Computed values

| formula | symmetry | system | theory | remark | result | measured |
|---|---|---|---|---|---|---|
| Ca11O16Sr4V | I4/mmm | (301)-oriented surface | DFT-r2SCAN | may be polar | surface energy σ 0.96 J m⁻² | - |
| LaYPd4 | F-43m | - | DFT-r2SCAN | - | volume 19.4 Å^3/atom | - |
| B2CoMn2 | P4/mbm | - | r²SCAN+rVV10 | - | shear modulus 164 GPa; elastic modulus (E) 397 GPa | - |
| Chevrel-phase Mo3Te4 | - | - | DFT-r2SCAN | - | bulk modulus 36 GPa | - |
| AgSb4Se7 | P-3m1 | - | r²SCAN+rVV10 | - | volume 25.8 Å^3/atom | - |
| Cd5O6Zn | C2/m | - | DFT-r2SCAN | - | magnetic moment per atom 0.00 μ_B/atom | - |
| GeO | P212121 | - | r²SCAN+rVV10 | - | density ρ 4.95 g/cm^3; energy relative to the most stable decomposition products 212 meV per atom; cohesive energy E_c 4.67 eV atom⁻¹ | - |
| LaPtSr2 | P4/nmm | interstitial H atom | revTPSS | in a cell of 16 atoms | H binding energy (one added atom) 0.85 eV; lattice volume expansion due to a single hydrogen interstitial -1.6 Å^3 | - |
| SrRuO3 | Pnma | transition: Curie | r²SCAN fit to orders | - | mean-field estimate of the Curie point from J_ij fitted to spin-configuration energies 787 K; Curie-Weiss temperature from energy mapping 787 K; width of the magnon spectrum from mapping the energies of magnetic orders onto a spin model 371 meV; spin-wave stiffness D from energy mapping 566 meV Å² | Curie-Weiss temperature 164 K (polycrystal, Curie-Weiss fit), spin stiffness 94.2 meV Å² (at 10 K, by inelastic neutron scattering, on coaligned single crystals) |
| CoCr2Se4 | C2/m | - | DFT-HSE06 | - | calculated minimum direct energy gap 1.35 eV; calculated E_gap with SO coupling 1.24 eV | - |
| HP-Bi2O3 | P31c | - | r²SCAN+rVV10 | - | formation enthalpy -1.32 eV atom⁻¹ | Bi2O3 (P21/c): formation enthalpy -1.19 eV/atom |
| Ca7Mg4NiO12 | P3m1 | (20-21)-oriented surface | DFT-r2SCAN | - | surface energy σ 1.18 J m⁻² | - |
| AgSbSe | C2/m | - | r²SCAN+rVV10 | - | bulk modulus 39 GPa | - |
| Pd2Ti3 | P4/mmm | - | DFT-r2SCAN | - | density ρ 7.49 g/cm^3; energy relative to the most stable decomposition products 57 meV per atom; cohesive energy E_c 4.89 eV atom⁻¹; N(E_F) 0.90 per eV per atom | - |
| As3Sc8Se4 | C2/m | - | DFT-r2SCAN | 67% if the elements aren't told apart | dominant facet family's share of the equilibrium crystal shape (ECS) area 34 % | - |
| alpha-O8V2Zn3 | - | - | r²SCAN, of the electrons alone, at long wavelengths | - | double refraction 0.037; optical refractive index 2.141 | - |